When the titanium tungsten oxide TiWO5 (Amm2) is calculated with PBEsol, the formation energy per atom is -2.51 eV per atom.
When the barium strontium titanium oxide BaSr2Ti3O9 (P4/mmm) (+1% biaxial strain parallel to (100)) is calculated with LDA+U, the V/N is 12.1 Å³ per atom.
When C6H16O14 (P-1) (at 2 GPa) is calculated with r2SCAN+D3(BJ), the directionally averaged hole effective mass (harmonic mean) is 1.813 mₑ.
When intermetallic Mg2CoSn (P63/mmc) is calculated with r2SCAN, the length of lattice vector a is 4.390 angstrom, the lattice parameter c is 8.638 angstrom, the mass density is 5.212 g/cc, the mean distance to the closest neighbouring atom is 2.677 angstrom, the minimum first-shell distance around Mg is 2.820 angstrom and the longest Mg bond length in the first coordination shell is 2.998 angstrom.
We ran PBEsol on BaZrO3 (P21/m) and found that its V/N is 21.5 Å³ per atom. When BaZrO3 (Pm-3m) is measured, the volume is 14.73 Å³/atom (diffraction).
We ran SevenNet-l3i5 (machine-learned potential) on SrGeF (R-3m) and found that its arithmetic mean of the Voigt and Reuss shear moduli is 17.98 GPa, its VRH-averaged elastic modulus E is 47.39 GPa, its Poisson's ratio (Voigt–Reuss–Hill average) is 0.318, its longitudinal sound velocity vl (polycrystalline) is 3.845 km s⁻¹, its transverse elastic wave velocity in the polycrystal is 1.988 km s⁻¹ and its Debye temperature (elastic) is 237.2 K.
When Y4IrTe3 (I4/mmm) is calculated with optB88-vdW (remark: doubtful: it includes the strain energy of another functional's geometry), the formation energy per atom is -1.13 eV per atom.
We ran PBEsol on the gold nickel sulfide AuNiS2 (P2/c) and found that its formation energy per atom is -0.24 eV per atom.
When intermetallic HfIrSn (F-43m) is calculated with BLYP, the density of states within about 0.2 eV of the Fermi energy is 1.379 states/eV per atom and the average electron speed at the Fermi level is 2.512 10⁵ m/s.
We ran PBEsol on Cd3Be5S4Se4 (P3m1) and found that its V/N is 19.2 Å³ per atom.
When FeIrPtGa (F-43m) (on the lattice of FeIrNiGa) is calculated with optB88-vdW, the density of states within about 0.2 eV of the Fermi energy is 1.020 states/eV per atom, the average electron speed at the Fermi level is 2.157 10⁵ m/s, the near-EF spin polarization is -76.93 % and the maximum local spin moment is 2.780 Bohr magnetons.
We ran SevenNet-0 (machine-learned potential) on GeSi2 (P-3m1) (ε_biax = +2.4% in the (0001) plane, all other strains zero) and found that its ΔE vs. the undeformed cell is 12.75 meV atom⁻¹ and its ⟨σ∥⟩ (tension positive) is 3.736 GPa.